First-principles data

Compound; Symmetry; Case; measured; Theory; Remark; Result
Ge2SbGaTe5; P3m1; neutral Sb-on-Te antisite (next to 3 Ga), 36-atom cell; -; optB88-vdW; -; density of electronic states g(E) within roughly 0.4 eV on either side of the Fermi level 0.326 states/eV per atom
BaSrBi; Imm2; -; -; PET-MAD-S 1.6+D3(BJ) (machine-learned potential); without LO-TO splitting; maximum zone-center phonon frequency (no LO-TO splitting) 115 cm^-1
(100) tetragonal TiCuAl₄ surface; P4/nmm; 4.0 Å thick; -; DFT (PBE); -; electron work function 3.80 eV
rock-salt TiN; -; -; volume 9.49 Å³/atom (diffraction); PET-OMAD-S (machine-learned potential); -; atomic volume 9.3 Å3/atom
YAlIn2; P4/mmm; -; -; DFT (PBE); -; bulk elastic modulus 59 GPa
(100) orthorhombic MnFeGaBi surface; Pmn2₁; 6.2 Å thick; -; DFT (PBEsol); -; "avg. NN distance rNN 2.532 angstrom; separation of the film's two opposite outermost atomic planes 4.752 angstrom; smallest interatomic separation 2.440 angstrom"
trigonal ZrSSe; P3m1; 2D sheet, 3-layer-thick film; -; HSE06@PBE; doubtful: the k-mesh, or the interpolation on it, may be too coarse; theoretical direct band gap 2.188 eV
trigonal SnSi₄C₅; P3m1; -; -; DFT (PBE); -; "lattice parameter along the a axis 3.199 angstrom; c-axis lattice parameter 13.15 angstrom"
tetragonal SnSiC₂; P4̄m2; -; -; DFT (PBE); doubtful; static dielectric constant ε0 12.5
(112̄0) rhombohedral Zn₂SeTe surface; R3m; 4.1 Å thick; -; DFT-LDA; -; surface formation energy 0.42 J m⁻²
PtAg3Cu4; R3m; (11-20) surface, 4.1 Å film; -; r2SCAN meta-GGA; -; electron work function 4.49 eV
(100) orthorhombic HfZrN surface; Pmn2₁; 8.1 Å thick; -; DFT (PBE); -; theoretical electronic band gap 0.00 eV